Crystal  Symmetry  System  measured  Functional  Remark  Volume [Å3/atom]
B6 Ce1  Pm-3m  -  volume = 10.14 Å³/atom (298 K, diffraction)  PBE  -  10.0
Pb4 S2 Sn1 Te3  C2/m  biaxial ε∥ = +0.5%, (001) plane  -  LDA  -  29.6
Cu5NiSn2  Pm  +0.8% uniaxial strain along [001]  -  PET-OMat-S (machine-learned potential)  -  14.1
O5 Sn1 Te1  Amm2  -  -  PBEsol  -  14.2
cubic perovskite PbHfO3  -  -  PbHfO3 (Pbam): volume = 14.10 Å³/atom (100 K, diffraction)  LDA  -  13.6
Zn7S4Se3  R3m  -2.4% biaxial strain in the (0001) plane  -  Stillinger-Weber (force field)  -  20.6
As2 In3 P1  P3m1  biaxial ε∥ = -1.5%, (0001) plane  -  PBE  -  27.7
Pt1 W1  R-3m  -  -  PBEsol  -  15.2
Se2 Sn3 Te1  I4/mmm  biaxial ε∥ = +1%, (100) plane  -  PBEsol  -  28.2
rock-salt SnSb  Fm-3m  under uniaxial strain of +2% in the [111] direction  unstrained SnSb (Fm-3m): volume = 28.79 Å³/atom (diffraction)  PBE  -  29.6
zinc-blende GaP  F-43m  -1% uniaxial strain along [110]  unstrained GaP (F-43m): volume = 20.24 Å³/atom (diffraction)  PET-OMat-S (machine-learned potential)  -  20.7
Au4 Cr1  I4/m  -  -  PBE  -  17.4
Co1 Ir1  R-3m  -  -  AM05  not the ground state  12.3
Ni  Fm-3m  no spin  Ni (Fm-3m): volume = 10.94 Å³/atom (diffraction)  PBEsol  -  10.3
As  Pm-3m  -  As (R-3m): volume = 21.52 Å³/atom (299 K, diffraction)  MACE-MPA-0 (machine-learned potential)  -  20.2
C1 Hf1 N4 Ti4  R3m  -  -  GFN1-xTB (tight binding)  -  9.5